Within MACE-MPA-0 (machine-learned potential), CsNaZn3O4 in Cm (remark: without LO-TO splitting) is found to have an ω_max(Γ) of 545 1/cm.
AgScSe2 in P3m1 was studied in PET-OMAD-S+D3(BJ) (machine-learned potential), where its volume per atom equals 22.0 Å3/atom.
Experiment gives unstrained ZnSiP2 (chalcopyrite, I-42d) a band gap of 2.07 eV (pseudodirect). Within HSE06, ZnSiP2 in Pna2_1 (+1.5% strain applied along the [100] axis) is found to have a calculated band gap Eg of 2.30 eV.
Within HSE06, MnAl2TiO6 in R3 ((0001) in-plane biaxial strain of +1%) (remark: not the ground state) is found to have a net magnetic moment μ of 0.50 μ_B/atom.
CdGa2HfO6 in P-6m2 was studied in r2SCAN, where its optical reflectance for 589 nm light equals 10.94 %, its index of refraction n for 589 nm light equals 1.974, its extinction coefficient at 589 nm equals 0.146, its index of refraction n for 193 nm light equals 2.118 and its extinction coefficient at 193 nm equals 0.867.
In the lab, SrB2S4 (R-3) shows a volume of 21.93 Å³/atom (diffraction). Within PBEsol+D3, SrB2S4 in I4/m is found to have a volume per atom of 18.2 Å3/atom.
Within r2SCAN, LaNi2GeSb in P4/nmm is found to have a volume per atom of 18.6 Å3/atom.
C14H14N4O6 in P-1 (+3% uniaxial strain along [100]) was studied in HSE06+D3(BJ), where its calculated lowest direct bandgap equals 3.610 eV.